Simulation summary

When NbAs (I41md) (+2% biaxial strain in the (001) plane) is calculated with PBE, the volume is 18.2 Å³ per atom. In the lab, unstrained NbAs (I41md) shows a volume of 17.39 Å³/atom (diffraction).